Calculated properties

r2SCAN run on PbSb2O6-type calcium metaantimonate [P-31m, trigonal] finished: V/N = 13.4 Å³ per atom; vs measured: volume = 13.27 Å³/atom (294 K, diffraction)
Boltzmann equation in r2SCAN run on Zr7CeO16 [P-4m2, tetragonal] finished: κ_L,max/κ_L,min at 300 K (r2SCAN, BTE) = 1.06, worst-direction phonon thermal conductivity k_ph at 300 K (Boltzmann transport, r2SCAN) = 2.72 W m-1 K-1, mean phonon Γ/ω at 300 K (r2SCAN BTE) = 6.28 %, isotropic average of the lattice thermal conductivity at 300 K at the r2SCAN level = 2.82 W m-1 K-1
r2SCAN run on defect chalcopyrite ZnGa2S4 [I-4] finished: bulk modulus B = 51 GPa
G0W0@r2SCAN run on HfIn2S3 [P2_1/m, monoclinic], start: r²SCAN finished: min. E_g^dir (G0W0, r2SCAN start) = 1.13 eV, E_g,dir − E_g (G0W0 on r2SCAN) = 0.42 eV
HSE06+D3 run on AlGeTe [R-3m, rhombohedral], temperature: 300 finished: κ_L along the highest-κ_L direction (BTE, HSE06, 300 K) = 25.04 W m-1 K-1, Tr(κ_L)/3 of the isotope-pure crystal at 300 K from the phonon Boltzmann equation with HSE06 = 20.05 W m-1 K-1, relative contribution of four-phonon processes to the scattering of heat-carrying modes at 300 K, from the Boltzmann transport equation with HSE06 = 10.2 %, cutoff MFP giving half of the total lattice thermal conductivity at 300 K by the BTE with the HSE06 hybrid functional = 84.2 nm, lattice thermal conductivity κ_a at 300 K (Boltzmann transport, HSE06 hybrid functional) = 25.04 W m-1 K-1, b-axis lattice thermal conductivity at 300 K (HSE06, phonon BTE) = 25.04 W m-1 K-1
r2SCAN, at 300 K with vibrations run on Al2Sc6O [Fm-3m, cubic] finished: equilibrium volume at 300 K (r2SCAN + phonons) = 19.37 Å³ per atom
r2SCAN run on CeBN [Cmcm] (remark: the magnetic order is undecided) finished: net magnetization = 0.00 Bohr magnetons per atom
r2SCAN run on MoSn2 [P6222] finished: net magnetization = 0.00 Bohr magnetons per atom